DFT (r2SCAN) predicts that ordered Na0.75Li0.25Mn2O4 (Pm) has a highest spin magnetic moment among all atomic sites of 3.710 Bohr magnetons.
PBE+U predicts that ordered FeTa0.5Nb0.5O4 (Imm2) has a formation energy per atom of -2.6 eV/atom.
DFT (PBEsol) predicts that chromium(II) chloride (CrCl2) (Pnn2) has a cell volume per atom of 21 Å³/atom. Experimentally, CrCl2 (Pnnm) has a volume of 23.00 Å³/atom (diffraction).
DFT (PBE) predicts that zircon lutetium orthovanadate (+3% uniaxial strain along [001]) has an average strain perpendicular to the loading direction of -0.880 %.
DFT (LDA) predicts that 2H-silicon carbide (started as wurtzite) has an elastic stiffness c33 of 561.1 GPa, an elastic stiffness c44 of 154.0 GPa and an energy difference ΔE with respect to the P63mc phase of 3.33 meV atom⁻¹.
DFT (r2SCAN) predicts that alpha-calcium fluoride (remark: without LO-TO splitting) has a highest optical phonon frequency at Γ of 328 1/cm. As measured, CaF2 (Fm-3m) has a highest zone-centre phonon of 320 cm⁻¹ (fluorite, Raman spectroscopy).
DFT (PBE) predicts that sylvite (potassium chloride) (at 1 GPa) has a cell volume per atom of 31 Å³/atom. When KCl (Fm-3m) at ambient pressure is measured, the volume is 31.15 Å³/atom (diffraction).
DFT (PBE) gives ordered HgSe0.5Te0.5 (R-3m) (at 1.5 GPa) a calculated electronic band gap of 0.0 eV.
DFT (PBEsol) predicts that B12GdLa (Fm-3m) has a unit cell dimension a of 8.221 Å, a D_calc of 5.091 g/cm^3, a mean distance to the closest neighbouring atom of 1.836 Å, a shortest B–neighbor distance in the first coordination shell of 1.638 Å and a maximum distance from B to its first-shell neighbors of 1.748 Å.
DFT (PBE) gives cubic barium zirconate (Pm-3m) (at 4 GPa) a min. optical phonon freq. at Γ (imag. as negative) of 120.8 1/cm.
DFT (PBE) gives B2InP3 (R3) (+2% biaxial strain in the (11-20) plane, other dimensions held) a mean distance to the closest neighbouring atom of 2.087 Å, a shortest P–neighbor distance in the first coordination shell of 1.918 Å and a maximum distance from P to its first-shell neighbors of 2.649 Å.
PET-OMAD-S (machine-learned potential) gives titanium nitride (TiN) (Fm-3m) (at 9 GPa) an isotropic aggregate V_P of 9.555 km/s, a transverse wave speed c_T in a polycrystalline solid of 5.466 km/s and an elastic Debye temperature θ_D of 869.3 K. In the lab, TiN (Fm-3m) at ambient pressure shows a longitudinal speed of sound of 9.4 km/s (Brillouin scattering) and a transverse speed of sound of 5.72 km/s (Brillouin scattering). In the lab, TiN (rock-salt (B1), Fm-3m) at ambient pressure shows a Debye temperature of 636 K.